| Compound | Space group | System | Method | Remark | Result | experiment |
|---|---|---|---|---|---|---|
| Sr₄PbS₅ | I4/m | - | DFT-PBEsol | - | V/N 26.4 A^3/atom | - |
| Sn3SbO4F3 | R3 | - | SevenNet-l3i5 (machine-learned potential) | - | polycrystalline shear modulus in the Voigt-Reuss-Hill approximation 9.53 GPa; E_Hill 22.49 GPa; elastic stiffness c11 16.07 GPa; elastic stiffness c12 1.27 GPa; elastic stiffness c13 3.94 GPa; elastic stiffness c33 84.54 GPa | - |
| YO | P6₃/mmc | - | DFT-r2SCAN | - | calculated density 6.201 g/cm3; mean distance to the closest neighbouring atom 2.413 Å; a 3.382 Å; unit-cell edge length c 5.672 Å; average distance from the Y site to its 6 nearest neighbors 2.413 Å | - |
| CoNiCu10 | C2/m | - | mBEEF | - | formation energy 0.02 eV/atom | - |
| In₃BiTa₄O₁₆ | P1 | - | DFT-HSE06 | - | computed E_gap 4.15 eV | - |
| Sc₂Se₂Te | Immm | - | DFT-r2SCAN | - | hole effective mass (harmonic mean over directions) 0.256 m_0 | - |
| VWRuC | P-6m2 | - | SevenNet-l3i5 (machine-learned potential) | - | formation energy -0.19 eV/atom | - |
| Si-III | - | +1.5% isotropic strain within the (110) plane | spline MEAM (force field) | without LO-TO splitting | top zone-centre optical mode 561 cm-1 | unstrained Si (diamond cubic, Fd-3m): highest zone-centre phonon 520 cm⁻¹ (single crystal, micro-Raman) |
| ErCu4Zn | F-43m | on the lattice of ScCu4Zn | HISS | - | computed E_gap 0.00 eV | - |
| SrCu₂SiS₃Se | P1 | +0.8% isotropic strain within the (001) plane | r2SCAN+D4 | - | computed direct gap Eg,dir 1.769 eV | - |
| CrCl₃ | R-3c | - | DFT-PBEsol | without LO-TO splitting | top zone-centre optical mode 334 cm-1 | - |
| Sn₄Si₃GeSe₁₂ | P1 | - | GW (G0W0 from r2SCAN) | - | computed E_gap 2.01 eV | - |